| compound | symmetry | case | method | remark | result | experiment |
|---|---|---|---|---|---|---|
| ScCr₂AlO₆ | No. 146 | uniaxially strained by -0.8% along [0001] | rigid-ion Morse (force field) | - | E_strained − E_unstrained 0.550 meV per atom; uniaxial stress (+ tensile, − compressive) -2.218 GPa | - |
| Nb₃Au | No. 223 | +3% (111) biaxial strain | GGA-PBEsol | - | mean atomic volume 17.7 Å³ per atom | unstrained Nb3Au (Pm-3n): volume = 17.73 Å³/atom (diffraction) |
| MgCd₃SeTe₃ | No. 156 | - | PET-OMat-S (machine-learned potential) | - | elastic stiffness constant C44 11.39 GPa; Poisson's ratio νH in the Hill approximation 0.339; isotropic aggregate VP 3.278 km s⁻¹; transverse sound velocity vt of the polycrystalline aggregate 1.617 km s⁻¹; Debye temperature derived from elastic moduli 166.5 K | - |
| P₄Se₂S₃ | No. 15 | - | r2SCAN-L | doubtful | hole effective mass (harmonic mean over directions) 0.823 mₑ | - |
| CsMg2Zn2As3 | Pmmm | - | SevenNet-l3i5 (machine-learned potential) | - | mean atomic volume 25.9 Å³ per atom | - |
| RbKAg₂Te₂ | No. 164 | - | PET-MAD-S 1.6 (machine-learned potential) | - | mean atomic volume 33.0 Å³ per atom | - |
| SrMgO4 | C2 | +1% biaxial strain in the (100) plane | RS-DDH | - | calculated Eg 6.07 eV | - |
| C₄N₅S₃ | No. 2 | uniaxially strained by +2% along [010] | r2SCAN+D3(BJ) | - | maximum distance from S to its first-shell neighbors 1.726 angstrom | - |
| Ti₂NbTe₄ | No. 12 | - | HSE | - | magnetic moment 0.48 μB/atom | - |
| LaScWO₆ | No. 149 | fixed LaAlWO₆ cell | evGW@r2SCAN | - | calculated Eg 5.90 eV | - |
| AgCu₂O₄ | No. 74 | - | PBEsol+DMFT | - | max. long-lived d moment (PM state) 0.260 Bohr magnetons; maximum instantaneous local moment of a d shell 0.846 Bohr magnetons; quasiparticle mass enhancement 1.706 | - |
| Sc₄P₂SbAsO₁₆ | No. 71 | uniaxially strained by -1.2% along [010] | GGA-PBEsol | - | threshold energy for strong absorption (10 per micrometer) 4.510 eV; 589 nm reflectivity 15.37 %; n at 589 nm 2.286; absorption index k at 589 nm 0.080; n at 193 nm 2.236; absorption index k at 193 nm 0.810 | - |
| ordered Cd₀.₂₅Hg₀.₇₅Te | No. 31 | -2.25% biaxial strain in (001), no Poisson relaxation | Stillinger-Weber (force field) | - | E_strained − E_unstrained 10.78 meV per atom; half-trace of the in-plane stress tensor (compression negative) -2.364 GPa | - |
| LaY3Hf4O14 | R-3m | - | r²SCAN | doubtful | hole effective mass (harmonic mean over directions) 0.845 mₑ | - |
| YFe2Al2 | I4/mmm | spins ferromagnetic | DFT-LDA | doubtful: it includes the strain energy of another functional's geometry | formation energy -0.22 eV atom⁻¹ | - |
| Li₂CdSiS₄ | No. 121 | - | LC-ωPBE | - | calculated minimum direct band gap 9.209 eV | Li2CdSiS4 (orthorhombic, Pmn21): band gap = 3.76 eV |
| CuInI₄ | No. 12 | - | DFT-LDA | - | mean atomic volume 30.9 Å³ per atom | - |
| GeH₂ClI | No. 33 | - | r2SCAN0 | - | calculated Eg 5.64 eV | - |
| MgAgCl3 | R-3 | - | r2SCAN+D3(BJ) | doubtful: it includes the strain energy of another functional's geometry | formation energy -1.56 eV atom⁻¹ | - |
| Cu2CdSnTe4 | Aem2 | - | GGA-PBEsol | - | compression modulus 49 GPa | - |
| SrCl₂ | No. 194 | - | DD-RSH-CAM | - | calculated minimum direct band gap 6.337 eV | SrCl2 (Fm-3m): band gap = 7.5 eV (Cl K and L2) |
| Ga₂B₅N₆P | No. 160 | -1% (0001) biaxial strain | optPBE-vdW | - | calculated Eg 0.00 eV | - |
| Ti₄PbSn | No. 187 | - | GGA-PBEsol | - | electronic density of states near the Fermi level (within about 0.2 eV) 0.700 states/eV per atom | - |
| NbFeIrNi | Pmmm | -4.5% biaxial strain in the (001) plane | GGA-PBEsol | - | mean atomic volume 12.3 Å³ per atom | - |
| 75R-SiC | - | - | GFN1-xTB (tight binding) | - | mean atomic volume 11.3 Å³ per atom | volume = 10.34 Å³/atom (diffraction) |
| naphthalene (C₁₀H₈) | - | - | r2SCAN+D3(BJ) | without LO-TO splitting | ω_max(Γ) 3190 cm-1 | - |
| AlVNb₂O₈ | No. 8 | spins antiparallel between neighbouring (010) planes | r²SCAN | - | magnetic moment 0.00 μB/atom | - |
| CuScS₂ | No. 115 | fixed CuInS₂ cell | r2SCANh | - | calculated minimum direct band gap 2.683 eV; median photon energy of the optical transitions 5.400 eV | unstrained CuScS2 (P3m1): smallest direct gap = 2.3 eV (optical absorption) |
| Cs₄K₂SbP | No. 187 | - | PET-MAD-S 1.6 (machine-learned potential) | - | Hill shear modulus 6.16 GPa; isotropic Young's modulus in the Voigt–Reuss–Hill (VRH) scheme 15.75 GPa; elastic stiffness constant C11 20.60 GPa; elastic stiffness constant C12 9.78 GPa; elastic stiffness constant C13 6.48 GPa; elastic stiffness constant C33 19.96 GPa | - |
| BAl₄P₄As | No. 82 | - | MACE-MPA-0 (machine-learned potential) | without LO-TO splitting | ω_max(Γ) 460 cm-1 | - |
| WIr3Co2 | C2/m | -2.25% uniaxial strain along [001] | PBEsol+DMFT | - | max. long-lived d moment (PM state) 0.468 Bohr magnetons; maximum instantaneous local moment of a d shell 1.542 Bohr magnetons; quasiparticle mass enhancement 1.457 | - |
| Ta3Pd2 | I4/mmm | - | EAM (force field) | - | lowest zone-center optical phonon frequency (negative if imaginary) 88.10 cm-1 | - |